Simulation summary

| crystal | space group | system | experiment | functional | remark | result |
|---|---|---|---|---|---|---|
| Pt3HfTeSe7 | P3m1, no. 156 | under an applied pressure of 1 GPa | - | r2SCAN+rVV10 | - | theoretical Eg 0.00 eV |
| KTlO | C2/m | -2.4% uniaxial strain along [010] | unstrained KTlO (C2/m): volume = 23.41 Å³/atom (diffraction) | PBEsol | - | V/N 22.7 Å^3/atom |
| SrCd2Sb2 | P-3m1 | - | - | r2SCAN | - | shear modulus (VRH average) 20.90 GPa; Young's modulus (Voigt–Reuss–Hill average) 53.89 GPa; c11 83.14 GPa; c12 28.78 GPa; c13 23.66 GPa |
| CoNi | R-3m, no. 166 | - | - | HSE06 | - | theoretical Eg 0.00 eV |
| Ti5C4N | Immm, no. 71 | - | - | PBEsol | - | V/N 9.8 Å^3/atom |
| InGaBi2 | P3m1, no. 156 | - | - | MACE-MPA-0 (machine-learned potential) | - | formation energy 0.03 eV atom⁻¹ |
| wurtzite AlP | P63mc | -2.25% biaxial strain in the (0001) plane | unstrained AlP (zincblende, F-43m): density = 2.401 g/cm³ | PBEsol | - | lattice constant a 3.772 Å; unit-cell parameter c 6.415 Å; density ρ 2.435 g cm⁻³; nearest-neighbor distance averaged over all atoms 2.334 Å; smallest first-neighbour distance of phosphorus 2.334 Å; longest P bond length in the first coordination shell 2.367 Å |
| Na2BaSiSe4 | I-42m, no. 121 | - | - | PBEsol | - | V/N 27.5 Å^3/atom |
| NaLaTa2O6 | Fm-3m | - | - | WC | - | average DOS within approximately ±0.2 eV of the Fermi level 0.281 states/eV per atom |
| MgHg3S4 | R3m, no. 160 | under biaxial strain of +0.8% in the (0001) plane | - | MS0 | - | E_strained − E_unstrained 0.921 meV atom⁻¹; mean in-plane normal stress in the tension-positive convention 0.812 GPa |
| Hf4Ru3Co | Pmmm, no. 47 | under biaxial strain of +1% in the (001) plane | - | PBEsol | - | average DOS within approximately ±0.2 eV of the Fermi level 0.545 states/eV per atom; spin polarization near the Fermi level 22.14 %; largest local magnetic moment (spin contribution) 0.488 μB; E_strained − E_unstrained 3.154 meV atom⁻¹; mean in-plane normal stress in the tension-positive convention 3.094 GPa |
| Ag8In3 | C2/m, no. 12 | applied [100]–[010] shear of +2.4% | - | r2SCAN | - | nearest-neighbor distance averaged over all atoms 2.900 Å; smallest first-neighbour distance of silver 2.889 Å; longest Ag bond length in the first coordination shell 3.046 Å |
| Heusler TiFe2Ga | - | - | - | r2SCAN | doubtful | theoretical Eg 0.00 eV |
| In3AsSb2 | P-3m1 | +1.6% uniaxial strain along [0001] | - | PBEsol | - | V/N 25.9 Å^3/atom |
| InGaAsSb | Pmmm, no. 47 | - | - | HSE06 | - | theoretical Eg 0.00 eV |
| Mg4MnSTe4 | I-4, no. 82 | - | - | AM05 | doubtful: it includes the strain energy of another functional's geometry | formation energy -0.72 eV atom⁻¹ |
| Na2Ta2Se3S | P3m1 | +1% biaxial strain in the (0001) plane | - | HSE06 | - | lattice constant a 3.511 Å; unit-cell parameter c 14.70 Å; density ρ 7.162 g cm⁻³; nearest-neighbor distance averaged over all atoms 2.650 Å; smallest first-neighbour distance of selenium 2.604 Å; longest Se bond length in the first coordination shell 2.932 Å |
| ZnRhTe | F-43m, no. 216 | under biaxial strain of +2.4% in the (110) plane | - | vdW-DF2 | doubtful: the differences between the cells may be largely numerical noise or rounding | average DOS within approximately ±0.2 eV of the Fermi level 0.607 states/eV per atom |
| PtZn2Si | P63/mmc, no. 194 | - | - | PET-OMat-S (machine-learned potential) | - | lowest q = 0 optical phonon frequency ν_opt (minus sign if imaginary) 48.16 cm^-1 |
| Hf2FePdP2 | P-4m2, no. 115 | - | - | r2SCAN | - | compression modulus 166 GPa |
| Mn4Ru8SbAs3 | Pm-3m | -1.5% uniaxial strain along [001] | - | PBEsol | - | net magnetization 0.99 Bohr magnetons per atom |
| C6Br4O6Ru2 | C2/m, no. 12 | under an applied pressure of 8 GPa | - | HSE06+D3 | - | theoretical Eg 3.36 eV |
| Nb2Mn4GeSi | P4/mmm | - | - | LDA | - | net magnetization 0.00 Bohr magnetons per atom |
| WCo4Au4 | Cm, no. 8 | - | - | PBEsol | - | mean bond length between the Au site and its 12 nearest neighbours 2.767 Å |
| Mg3Zn5S6Te2 | P3m1, no. 156 | - | - | HSE06 | - | V/N 23.2 Å^3/atom |
| NaAlSi | P4/nmm | -2% biaxial strain in the (001) plane | unstrained NaAlSi (P4/nmm): a = 4.135, c = 7.379 Å (diffraction) | PBEsol | - | lattice constant a 4.022 Å; unit-cell parameter c 7.379 Å; density ρ 2.172 g cm⁻³; nearest-neighbor distance averaged over all atoms 2.715 Å; smallest first-neighbour distance of sodium 3.061 Å; longest Na bond length in the first coordination shell 3.480 Å |
| ZrTe5 | Cmcm, no. 63 | uniaxial strain ∥ [001]: +0.75% | ZrTe5 (Cmcm): a = 3.987, b = 14.53, c = 13.724 Å (on the paper's own axes); unstrained ZrTe5 (Cmcm): density = 6.079 g/cm³ (298 K, pycnometry) | r2SCAN+D3(BJ) | - | lattice constant a 4.009 Å; b-axis lattice constant 14.73 Å; unit-cell parameter c 13.78 Å; density ρ 5.952 g cm⁻³; nearest-neighbor distance averaged over all atoms 2.884 Å; smallest first-neighbour distance of zirconium 2.962 Å |
| rock-salt GaTe | Fm-3m, no. 225 | - | GaTe (C2/m): volume = 29.94 Å³/atom (diffraction) | r2SCAN | - | V/N 24.9 Å^3/atom |
| C6H14N4O4Te2 | P-1, no. 2 | - | - | HSE06+D3(BJ) | - | theoretical direct gap Eg,dir 2.697 eV |
| Sr2FeTaO6 | P4/mmm, no. 123 | under biaxial strain of +2% in the (001) plane | unstrained Sr2FeTaO6 (P21/c): volume = 12.57 Å³/atom (diffraction) | PBEsol | - | V/N 12.6 Å^3/atom |
| Y2ScZn6Al6 | Fmmm, no. 69 | uniaxial strain ∥ [001]: +1.2% | - | HSE06 | - | average DOS within approximately ±0.4 eV of the Fermi level 0.229 states/eV per atom; E_strained − E_unstrained 1.233 meV atom⁻¹; uniaxial stress (tension positive) 1.687 GPa |
| Al3GaP4S12Se4 | P1 | -1% biaxial strain in the (001) plane | - | r2SCAN | - | lattice constant a 7.946 Å; b-axis lattice constant 8.760 Å; unit-cell parameter c 9.952 Å; density ρ 2.876 g cm⁻³; nearest-neighbor distance averaged over all atoms 2.113 Å; smallest first-neighbour distance of aluminum 2.269 Å |